Formula & Symmetry & Case & Theory & Remark & Result & experiment \\
\hline
ScInO$_{3}$ & Cm, No. 8 & - & PBEsol & - & formation energy per atom -2.57 eV/atom & - \\
luzonite-type In3GaAs4 & P-43m & -1.5% biaxial strain in the (001) plane & PBE+D3 & - & E$_{strain}$ 2.930 meV/atom; average in-plane normal stress (+ tensile, − compressive) -1.170 GPa & - \\
TiTaSi$_{2}$ & Pm, No. 6 & P = 2.5 GPa & r2SCAN & - & a-axis lattice constant 4.483 Å; unit-cell parameter b 7.482 Å; c 7.088 Å; calculated density 7.962 g/cm3; mean nearest-neighbor separation 2.561 Å; minimum first-shell coordination distance d$_{min}$ of Si 2.544 Å & - \\
FeNiTi$_{2}$O$_{6}$ & R3, No. 146 & -1% (0001) biaxial strain & PBE & - & ε$_{zz}$ (z normal to the (0001) plane) 1.413 % & - \\
YAlN$_{2}$ & R$\bar{3}$m, No. 166 & - & LDA & - & bulk modulus B$_{0}$ 204 GPa & - \\
TaRe$_{2}$S$_{5}$Se & - & free-standing 2D crystal, uniaxial strain ε$_{yy}$ = +1.2%, y in-plane and ⊥ shortest lattice vector & PBE & - & in-plane transverse strain -0.397 % & - \\
ZrCrN$_{2}$ & P4/mmm, No. 123 & - & PBEsol & - & bulk modulus B$_{0}$ 246 GPa & - \\
Zr$_{4}$CoNi$_{3}$Si$_{4}$ & Pm, No. 6 & - & MACE-MPA-0 (machine-learned potential) & without LO-TO splitting & ω$_{max}$(Γ) 375 cm-1 & - \\
BiRuO$_{3}$ & R3c, No. 161 & -1% (11$\bar{2}$0) biaxial strain & PBEsol & - & N(E) within ~0.2 eV of E$_{F}$ 0.603 states/eV per atom; E$_{strain}$ 1.631 meV/atom; average in-plane normal stress (+ tensile, − compressive) -2.204 GPa & - \\
Cu$_{2}$ZnSnSe$_{4}$ & I$\bar{4}$2m, No. 121 & +4.5% (001) biaxial strain & PBEsol & - & atomic volume 23.9 Å3/atom & unstrained Cu2ZnSnSe4 (I-42m): volume = 22.93 Å³/atom (diffraction) \\
BaSb$_{2}$ & P6/mmm, No. 191 & - & PET-MAD-S 1.6 (machine-learned potential) & - & atomic volume 36.7 Å3/atom & BaSb2 (P21/m): volume = 34.73 Å³/atom (293 K, diffraction) \\
ZrSiC$_{2}$ & P3m1, No. 156 & - & PBE & doubtful: the gap is so narrow that the bands may be inverted & hole conductivity effective mass (directional harmonic mean) 0.242 m0 & - \\
Mg$_{2}$Zn$_{3}$O$_{5}$ & R3m, No. 160 & - & r2SCAN & - & calculated minimum vertical band gap 1.754 eV & Zn0.6Mg0.4O (alloy, wurtzite, P63mc): optical gap = 4.35 eV (film, 298 K, approximate, excitonic absorption edge, barrier layers, optical transmittance) \\
Au$_{3}$Cu$_{5}$Sb$_{8}$ & P$\bar{3}$m1, No. 164 & - & PW91 & doubtful: it includes the strain energy of another functional's geometry & formation energy per atom 0.00 eV/atom & - \\
HfZrN & Cmmm & +1% uniaxial strain along [010] & PBEsol & without LO-TO splitting & ω$_{max}$(Γ) 562 cm-1 & - \\
BiSb$_{3}$Se$_{2}$Te$_{4}$ & - & free-standing 2D crystal, uniaxial strain ε$_{yy}$ = +1.6%, y in-plane and ⊥ shortest lattice vector & r2SCAN+rVV10 & - & conduction band minimum below the vacuum level 4.38 eV & - \\
Ag$_{2}$Sb$_{2}$S$_{3}$Te$_{3}$ & Cm, No. 8 & - & PBEsol & doubtful & N(E) within ~0.2 eV of E$_{F}$ 0.209 states/eV per atom & - \\
Hf$_{3}$GeO$_{8}$ & R$\bar{3}$, No. 148 & - & PBEsol & - & C$_{33}$ 459.1 GPa; C$_{44}$ 101.0 GPa; Voigt-Reuss-Hill Poisson ratio ν$_{VRH}$ 0.325; isotropic aggregate V$_{P}$ 6.407 km s⁻¹; transverse elastic wave velocity in the polycrystal 3.263 km s⁻¹; θ$_{D}$ from elastic constants 495.8 K & - \\
LaLuO$_{3}$ & P3m1, No. 156 & +2% uniaxial deformation along [0001] & PBEsol & - & lowest optical phonon frequency at Γ (imaginary shown as negative) 96.37 cm-1; mean electronic dielectric constant ε$_{∞}$ 4.747; orientationally averaged refractive index in the long-wavelength limit 2.179; birefringence (n$_{e}$ − n$_{o}$) -0.042 & - \\
NiAs-type PdSb & - & +3% (10$\bar{1}$0) biaxial strain & PBEsol & - & N(E) within ~0.2 eV of E$_{F}$ 0.467 states/eV per atom & - \\
cubic HfO$_{2}$ & Fm$\bar{3}$m, No. 225 & - & SCAN & doubtful: it includes the strain energy of another functional's geometry & formation energy per atom -3.84 eV/atom & HfO2 (monoclinic, P21/c): formation enthalpy = -1145 kJ/mol \\
TaNbP2 & Pmm2 & -1% biaxial strain in the (001) plane & PBE & doubtful & N(E) within ~0.2 eV of E$_{F}$ 0.107 states/eV per atom & - \\
Cd$_{5}$SeTe$_{4}$ & I$\bar{4}$, No. 82 & - & HSE06@PBE & - & calculated minimum vertical band gap 1.414 eV & Cd5SeTe4 (alloy, F-43m): band gap = 1.43 eV (photoluminescence) \\
In$_{2}$GaAlO$_{6}$ & R3, No. 146 & +2.4% (0001) biaxial strain & PBEsol & - & electron effective mass 0.20 m0 & - \\